Simulation summary

[LDA] rutile-type TiO2, (100) film strained 50% of the way to the lattice of WO2, space group Pnnm, the ideal rutile cell's axes (remark: not checked against measurements): lattice constant a = 4.508 Å, lattice constant b = 4.706 Å, lattice constant c = 2.837 Å, volume per formula unit = 30.09 Å³
[GGA-PBEsol] Al0.75Sc0.25N:Hf with compensating cation vacancies, layered hexagonal with the layers fixed flat, cation-site fractions 18.8% Hf and 6.25% vacant, stress-free, one quasi-random Al24Sc12Hf9N48 cell (remark: not checked against measurements): lattice constant a = 3.490 Å, lattice constant c = 4.364 Å
[GGA-PBEsol] rutile-type TiO2 with 2 substitutional Al on the Ti sublattice and 1 vacancy on the O sublattice per 8-formula-unit cell, lowest arrangement found, (100) film at -1% biaxial strain, space group P1, the ideal rutile cell's axes (remark: not checked against measurements): lattice constant a = 4.603 Å, lattice constant b = 4.503 Å, lattice constant c = 2.919 Å, volume per formula unit = 30.23 Å³, largest deviation of a cell angle from 90° = 1.8 degrees
[GGA-PBEsol] w-Zn0.67Mg0.33O with 2.08% S on the anion sublattice, stress-free, one quasi-random Zn32Mg16O47S cell (remark: not checked against measurements): lattice constant a = 3.256 Å, lattice constant c = 5.195 Å
[GGA-PBEsol] Sc2RuIn in P4/mmm: lattice constant a = 3.259 Å, lattice constant c = 7.0867 Å; vs experimental value: a = 3.303, c = 7.052 Å (293 K, diffraction)
[LDA] polar orthorhombic (Pca21) ZrO2 with Ba on 3.12% of the cation sites and Ta on 6.25% of the cation sites, stress-free, one quasi-random Zr29Ta2BaO64 cell (remark: not checked against measurements): lattice constant a = 5.227 Å, lattice constant b = 5.032 Å, lattice constant c = 5.047 Å
[GGA-PBEsol] magnesium-doped wurtzite ZnO (33.3% of cation sites), stress-free, one quasi-random Zn32Mg16O48 cell (remark: not checked against measurements): lattice constant a = 3.245 Å, lattice constant c = 5.178 Å
[r2SCAN+rVV10] nitrogen-doped polar orthorhombic HfO2 (space group Pca2_1), N on 3.12% of anion sites, compensating V_O on 1.56% of O sites, stress-free, Hf32O61N2 cell (remark: not checked against measurements): lattice constant a = 5.227 Å, lattice constant b = 5.020 Å, lattice constant c = 5.062 Å
[GGA-PBEsol] yttrium-doped wurtzite Al0.83Sc0.17N (8.33% of cation sites), stress-free, one quasi-random Al36Sc8Y4N48 cell (remark: not checked against measurements): lattice constant a = 3.252 Å, lattice constant c = 5.023 Å
[r2SCAN+rVV10] polar o-Hf0.5Zr0.5O2 with 6.25% of the cations replaced by Cr and 1.56% of the O sites left vacant as compensation, stress-free, one quasi-random Hf15Zr15Cr2O63 cell (remark: not checked against measurements): lattice constant a = 5.242 Å, lattice constant b = 5.030 Å, lattice constant c = 5.048 Å
[LDA] scandium-doped wurtzite AlN (41.7% of cation sites), (0001) film at -3% biaxial strain, one quasi-random Al28Sc20N48 cell (remark: not checked against measurements): lattice constant a = 3.203 Å, lattice constant c = 5.097 Å
[GGA-PBEsol] rock salt AlN with Zn on 4.17% of the cation sites and Zr on 4.17% of the cation sites, stress-free, one quasi-random Al44Zn2Zr2N48 cell (remark: not checked against measurements): lattice constant a = 4.091 Å
[GGA-PBEsol] zinc-blende-type AlN alloyed with Ge, with cation-site fractions of 6.25% Ge and 2.08% compensating vacancies, stress-free, one quasi-random Al44Ge3N48 cell (remark: not checked against measurements): lattice constant a = 4.383 Å
[GGA-PBEsol] polar orthorhombic (Pca21) Hf0.5Zr0.5O2 with Sr on 3.12% of the cation sites and compensating vacancies on 1.56% of the O sites, (111) film at -2% biaxial strain, one quasi-random Zr16Hf15SrO63 cell (remark: not checked against measurements): lattice constant a = 5.207 Å, lattice constant b = 5.008 Å, lattice constant c = 5.048 Å
[GGA-PBEsol] rutile-type TiO2 with 2 substitutional Y on the Ti sublattice and 1 vacancy on the O sublattice per 8-formula-unit cell, lowest arrangement found, (110) film at +2% biaxial strain, space group Imm2, the ideal rutile cell's axes a ≤ b (remark: not checked against measurements; for one orientation of the dopants): lattice constant a = 4.758 Å, lattice constant b = 4.758 Å, lattice constant c = 3.189 Å, volume per formula unit = 36.00 Å³, largest deviation of a cell angle from 90° = 4.3 degrees
[GGA-PBEsol] polar orthorhombic (Pca21) ZrO2 with Ce on 6.25% of the cation sites, (111) film at -3% biaxial strain, one quasi-random Zr30Ce2O64 cell (remark: not checked against measurements): lattice constant a = 5.199 Å, lattice constant b = 5.034 Å, lattice constant c = 5.065 Å